At the HSE06+D3 level, Sn_B in Be2H4BNO3F2 in R3 (1/4 substitution) (remark: doubtful: two programs disagree under rVV10) shows a highest spin magnetic moment among all atomic sites of 0.435 μ_B.

According to DFT-PBEsol, a (110) slab of Ti2Ni3Si4 in Cmce (slab thickness = 4.7 Å) has a surface energy γ of 2.11 J/m².

At the PET-MAD-S 1.6 (machine-learned potential) level, VW3Rh8 in C2/m shows a Voigt–Reuss–Hill shear modulus of 94.88 GPa, a polycrystalline Young's modulus (Hill) of 249.4 GPa, an ω_max(Γ) of the simulation cell of 238.9 cm⁻¹, a formation energy referenced to the I4/mmm phases of WRh2 and VRh2 of 4.834 meV atom⁻¹, a polycrystalline Poisson's ratio ν (Hill average) of 0.315 and a polycrystalline P-wave velocity of 5.030 km s⁻¹.

According to PET-OMat-S (machine-learned potential), Cd_Ga (9-fold site) in CaAg6Ga4 in P-6m2 (1/12 substitution) has a ΔE_sub of 0.32 eV.

According to DFT-HSE06, AgAlSiTe3Se in P1 has a Voigt–Reuss–Hill shear modulus of 17.95 GPa, a polycrystalline Young's modulus (Hill) of 44.68 GPa, a formation energy referenced to the I-4 phases of AgAlSiTe4 and AgAlSiSe4 of 9.186 meV atom⁻¹, a polycrystalline Poisson's ratio ν (Hill average) of 0.244, a polycrystalline P-wave velocity of 3.253 km s⁻¹ and a polycrystalline shear wave velocity of 1.892 km s⁻¹.

At the DFT-HSE06 level, a (010) slab of LaCuO3 in Pbcm (slab thickness = 12.6 Å) shows an electron affinity χ of 3.63 eV.

At the AM05 level, PdNi2B in Cmcm shows a N(E) within ~0.4 eV of EF of 0.729 states/eV per atom.

At the evGW0@PBEsol level, an ultrathin sheet of PbZnSe2 in P63mc (1-layer) shows a computed Eg^dir of 1.852 eV.

At the rMS-RPBEl level, Ga_Fe in lithium iron(II) phosphate in Cmcm (1/4 substitution) shows a net spin magnetization integrated over the cell of 11 μ_B and a highest spin magnetic moment among all atomic sites of 3.512 μ_B.

According to vdW-DF2, MgLa3O in Pm-3m has a N(E) within ~0.4 eV of EF of 0.931 states/eV per atom.

According to DFT-r2SCAN, L21 YAu2In has a length of lattice vector a of 6.951 Å, a density ρ of 11.82 g/cm3, a mean nearest-neighbor separation of 3.010 Å and a minimum interatomic distance of 3.010 Å. Experiment gives it a = 6.893 Å (diffraction).

At the DFT-PBEsol level, a (010) slab of Co6GaAl5 in Cmmm (slab thickness = 12.0 Å) shows a N(E) within ~0.2 eV of EF of 0.539 states/eV per atom.

At the HISS level, a (001) film of HfTi2VO8 (about 10 Å thick (on the ordered crystal's own axes), with S for the outermost O) shows a highest spin magnetic moment among all atomic sites of 1.593 μ_B.

At the HISS level, a (010) slab of In2Al3As5 in Cm (slab thickness = 8.3 Å) shows an electron affinity χ of 3.82 eV.

At the DFT-PBEsol level, the (101) surface of NbPt3Al2 in P4/mmm (10.9 Å film) shows a surface energy γ of 2.10 J/m².

According to r2SCAN+D3(BJ), a sheet of NbTe5 in Cmcm (1 layer) has a cleavage energy of 0.32 J/m².

At the DFT (LDA) level, V_Ti^× in PbAl2TiO6 in C2/c (40-atom host supercell, chemical potentials taken from the elemental phases) (remark: doubtful: it includes the strain energy of another functional's geometry) shows a formation enthalpy of 12.14 eV.

At the PBEsol+DMFT level, Mg2ZnNiO4 in Cmmm (remark: not the ground state) shows a maximum PM-phase persistent d-shell moment of 1.881 μ_B and a max. d-shell μ_inst of 1.911 μ_B.

At the DFT-PBEsol level, a (11-20) slab of Hf2PSe in R3m (slab thickness = 3.6 Å) shows a work function Φ of 4.12 eV.

At the HSE12 level, a (100) slab of SrLaNiO4 in I4mm (slab thickness = 5.7 Å) shows a net spin moment of 0.14 Bohr magnetons per atom.

At the DFT-PBEsol level, a film, in (10-10) orientation, of AgTl2VCl6 (slab thickness of about 12 Å, surface indexed in the ordered cell) shows a net spin moment of 0.20 Bohr magnetons per atom.

At the DFT-r2SCAN level, the (311) surface of VIr3 in Pm-3m (4.6 Å film) shows a surface energy γ of 3.22 J/m².

According to DFT-r2SCAN, HfCo4Ga3 in P4/mmm has a length of lattice vector a of 4.041 Å, a unit-cell parameter c of 6.064 Å, a density ρ of 10.45 g/cm3, a mean nearest-neighbor separation of 2.499 Å and a mean interatomic distance between cobalt and its 14 nearest neighbouring atoms of 2.694 Å.

According to DFT-HSE06, the (100) surface of Zr2Ge in I4/mmm (3.9 Å film) has a computed energy gap of 0.00 eV.